| Formula | Symmetry | System | expt. | Method | Remark | Result |
|---|---|---|---|---|---|---|
| monoclinic La₃Pd₂Ge₄ | C2/m | uniaxial strain ε = -0.5% along [010] | - | MACE-MPA-0 (machine-learned potential) | - | cell volume per atom 23.7 Å³ per atom |
| orthorhombic Ge₂N₂O | Cmc2₁ | uniaxial strain ε = -2% along [010] | - | PBEsol | - | theoretical electronic band gap 2.78 eV |
| cubic Hf₆WSi | Pm3̄ | - | - | PBEsol | - | E_f -0.05 eV/atom |
| orthorhombic Sc₂CuAgTe₄ | Ima2 | - | - | PET-MAD-S 1.6 (machine-learned potential) | - | isotropic shear modulus μ (Hill approximation) 26.84 GPa; VRH-averaged elastic modulus E 68.69 GPa; Poisson's ratio from the Hill-averaged bulk and shear moduli 0.280; longitudinal wave velocity of the polycrystalline aggregate 3.775 km/s; transverse sound velocity v_t of the polycrystalline aggregate 2.088 km/s; Θ_D (elastic) 233.7 K |
| monoclinic VZnCd₂Pb₃ | C2/m | using the VZnCd₂Ga₃ cell parameters | - | PBEsol | - | average DOS within approximately ±0.2 eV of the Fermi level 0.685 states/eV per atom; spin polarization ratio near the Fermi energy 27.15 %; maximum site-projected spin moment 1.018 μB |
| rhombohedral Na₂HgMnCl₆ | R3 | alternating spin-up and spin-down (0001) planes | - | HSE06 | - | theoretical electronic band gap 3.06 eV |
| MgPd6Ga | P4/mmm | - | - | HSE06 | doubtful: the k-mesh, or the interpolation on it, may be too coarse | C33 168.3 GPa; C44 72.29 GPa |
| tetragonal LaBi | P4/mmm | - | - | PBEsol | doubtful | Fermi velocity averaged over the Fermi surface 3.710 10⁵ m/s |
| trigonal FeNiSe | P3̄m1 | - | - | rev-vdW-DF2 | - | average DOS within approximately ±0.2 eV of the Fermi level 0.724 states/eV per atom; spin polarization ratio near the Fermi energy -9.47 %; maximum site-projected spin moment 2.426 μB; MCA energy (positive for easy-axis anisotropy) 0.002 meV/atom; K_u 0.023 MJ/m³; orbital moment m_orb of the most strongly magnetic element 0.049 μB |
| URhSn5 | P4/mmm | - | - | r2SCAN | - | E_f -0.21 eV/atom |
| cubic C₆N₄ | Pm3̄m | - | - | DD-PBE0 | - | theoretical electronic band gap 5.09 eV |
| monoclinic C₂₆H₁₂Br₄GaS₁₄ | P2₁/m | under biaxial strain of -1.6% in the (001) plane | - | HSE06+D3(BJ) | - | theoretical electronic band gap 0.00 eV |
| β-CoB₄O₇ | - | ferromagnetic order | - | r2SCAN | - | cell volume per atom 7.6 Å³ per atom |
| rhombohedral CaGeC₂O₆ | R3̄ | - | - | PBE0-1/3 | - | strong-absorption onset (α = 10 μm⁻¹) 6.440 eV; reflectivity R(λ = 589 nm) 7.581 %; 589 nm refractive index 1.760; extinction coefficient k at 589 nm 0.000; 193 nm refractive index 2.533; extinction coefficient k at 193 nm 0.110 |
| Pt3Si | Pm-3m | - | Pt3Si (phase not stated): formation enthalpy = -211 kJ/mol (298 K) | PBEsol | - | E_f -0.37 eV/atom |
| tetragonal Sc₂Cu₉Ga | P4/mmm | using the Sc₂Co₉Ga cell parameters | - | HISS | - | average DOS within approximately ±0.4 eV of the Fermi level 0.382 states/eV per atom |
| monoclinic Ir₂SnPb₇ | Cm | - | - | r2SCAN | - | length of lattice vector a 9.410 Å; unit-cell parameter b 9.360 Å; c 5.988 Å; mass per unit volume 12.30 g/cm³; avg. NN distance r_NN 2.836 Å; β (conventional cell) 90.38 ° |
| monoclinic CuSeO₃ | P2₁/m | using the AgSeO₃ cell parameters | unstrained CuSeO3 (monoclinic, P21/c): ordered moment = 0.46 μB (for Cu, 1.5 K, neutron diffraction) | HSE06 | - | maximum site-projected spin moment 0.712 μB |
| monoclinic InAlTeS₂ | Cm | - | - | r2SCAN+D3(BJ) | - | cell volume per atom 25.4 Å³ per atom |
| Co7Ir | P4/mmm | - | - | r2SCAN | doubtful: it includes the strain energy of another functional's geometry | E_f 0.01 eV/atom |
| monoclinic Si | C2/m | - | Si (Fd-3m): hole mass = 0.52 m_e (density-of-states, heavy and light bands, split-off band excluded) | GFN1-xTB (tight binding) | - | hole effective mass m_h* harmonically averaged over directions 0.356 m₀ |
| SrLaCd2Si2 | Pmma | - | - | PBEsol | - | cell volume per atom 24.7 Å³ per atom |
| orthorhombic Eu₅Pb₂P₆ | Pbam | - | - | PBE+U | - | cell volume per atom 27.1 Å³ per atom |
| tetragonal Fe₃Ir | P4/mmm | under biaxial strain of +1.2% in the (001) plane | - | PBEsol | - | average DOS within approximately ±0.2 eV of the Fermi level 0.757 states/eV per atom; Fermi velocity averaged over the Fermi surface 3.173 10⁵ m/s; spin polarization ratio near the Fermi energy -5.95 %; maximum site-projected spin moment 2.700 μB; energy difference ΔE with respect to the unstrained lattice 2.781 meV/atom; mean in-plane stress σ_∥ (positive = tensile) 3.208 GPa |